Calculated properties

Calculations on B1 ScSe with MACE-MPA-0 (machine-learned potential) yield a cell volume per atom of 20.3 Å^3/atom. In experiments on it, the volume is 20.09 Å³/atom (diffraction).

Calculations on ScGaAl₂Se₆ (R3) with DFT-PBEsol yield a cell volume per atom of 21.5 Å^3/atom.

Calculations on InB₃N₂As₂ (R3m) (pressurized to 12 GPa) with PET-OMat-S (machine-learned potential) yield a cell volume per atom of 11.7 Å^3/atom.

With DFT-PBE, we obtain for ScAl₃O₆ (P3̄m1) (pressurized to 4 GPa) a cell volume per atom of 9.8 Å^3/atom.

Calculations on ZnSnO₂ (Pm) with MACE-MPA-0 (machine-learned potential) yield a cell volume per atom of 15.6 Å^3/atom.

Calculations on hexagonal perovskite CsMgCl₃ with DFT (LDA) yield a cell volume per atom of 24.9 Å^3/atom.

With DFT-PBEsol, we obtain for SnSi₃ (P4̄m2) a cell volume per atom of 23.2 Å^3/atom.

With DFT (LDA), we obtain for Ga₄Se₃S (Pm) a cell volume per atom of 22.7 Å^3/atom.

Calculations on WCrN (P4/nmm) (ε_[110] = +2%, uniaxial) with DFT-PBE yield a cell volume per atom of 10.9 Å^3/atom.

With DFT-r2SCAN, we obtain for Pd (ε_[111] = +0.5%, uniaxial) a cell volume per atom of 15.0 Å^3/atom. When unstrained Pd (Fm-3m) is measured, the volume is 14.75 Å³/atom (diffraction).

With LAK, we obtain for HgZnS₂ (P3m1) a cell volume per atom of 23.8 Å^3/atom.

With PET-OMAD-S (machine-learned potential), we obtain for AgAlO₂ (R3̄m) a cell volume per atom of 10.4 Å^3/atom. As measured, AgAlO2 (P63/mmc) has a volume of 11.09 Å³/atom (diffraction).

With DFT-PBEsol, we obtain for In₃AlN₃Sb (Pmm2) a cell volume per atom of 17.8 Å^3/atom.

With MACE-MPA-0+D3(BJ) (machine-learned potential), we obtain for Li₂SO₄ (Fddd) a cell volume per atom of 10.0 Å^3/atom. When Li2SO4 (P21/c) is measured, the volume is 11.70 Å³/atom (diffraction).

With PET-OMat-S (machine-learned potential), we obtain for LaAlTa₂S₈ (Cm) a cell volume per atom of 24.2 Å^3/atom.

With PET-OMat-S (machine-learned potential), we obtain for Ba₄HfZrTi₂O₁₂ (Amm2) a cell volume per atom of 14.3 Å^3/atom.